DFT results

When NbMoO4 [C2/m] (+2.4% biaxial strain in the (010) plane, other dimensions held) is calculated with PBEsol, the density of states within about 0.4 eV of the Fermi level is 0.334 states/eV per atom, the energy relative to the unstrained cell is 16.12 meV/atom and the mean in-plane stress, positive in tension is 9.475 GPa.

When 1T-HfSe2 [P-3m1] is calculated with GW (G0W0@PBE), the computed band gap is 1.1 eV. In experiments on HfSe2 (P-3m1), the band gap is 1.13 eV (n-type).

We ran r2SCAN+D3(BJ)-ATM on ordered Si₀.₅Sn₀.₅ [Pmm2, no. 25] and found that its bulk modulus is 62 GPa.

When hcp Co is calculated with PBEsol, the density of states within about 0.2 eV of the Fermi level is 0.883 states/eV per atom, the spin polarisation near the Fermi level is -63.94 % and the largest spin moment on one atom is 1.657 μB. Experiment gives Co (P63/mmc) an ordered moment of 1.71 μB (powder, for Co).

When MoSn2S3Se3 [P3m1] is calculated with HSE06, the computed band gap is 0.0 eV.

We ran PET-OMAD-S (machine-learned potential) on Hf₃NbN₄ [R-3m, no. 166] and found that its volume is 11 Å³/atom.

When VSi₅C₆ [P-4m2, no. 115] (10 GPa) is calculated with PBEsol, the change in volume is -4.136 %.

We ran LAK on WMoO5 [I4mm] and found that its density of states within about 0.2 eV of the Fermi level is 0.418 states/eV per atom.